formula & space group & case & functional & remark & result & experiment \\
\hline
Mg$_{8}$NbPd$_{40}$Sb$_{7}$ & I4/mmm & (112) slab & DFT (r2SCAN) & - & surface formation energy 1.40 J m⁻² & - \\
TaNb$_{4}$W$_{4}$ & I4/mmm & - & DFT (r2SCAN) & - & bulk elastic modulus 235 GPa & - \\
Ti$_{3}$Zn$_{2}$N & P4$_{1}$32 & - & r2SCAN+rVV10 & - & modulus of rigidity (G) 109 GPa; E 267 GPa & - \\
ThAsTe & P4/nmm & - & DFT (r2SCAN) & - & bulk elastic modulus 78 GPa & - \\
BaRuO$_{4}$ & P2$_{1}$/c & (001) slab & DFT (r2SCAN) & - & adsorption energy of H$_{2}$O at a cation site -0.69 eV; adsorption energy of CO at a cation site -0.20 eV; adsorption energy difference (CO minus H$_{2}$O) at a metal or metalloid cation site 0.49 eV & - \\
BaLaO & P4/nmm & neutral O monovacancy (V$_\text{O}$) & DFT (r2SCAN) & - & change in total cell magnetization due to one vacancy 0.00 μ_B & - \\
Ag$_{3}$AuS$_{2}$ & R$\bar{3}$m & - & DFT (r2SCAN) & - & volume 25.5 Å³ per atom & Ag3AuS2 (P4132): volume 19.13 Å³/atom (diffraction) \\
Y$_{2}$Mo$_{4}$O$_{15}$ & P2$_{1}$/c & (100) slab & DFT (r2SCAN) & may be polar & surface formation energy 0.83 J m⁻² & - \\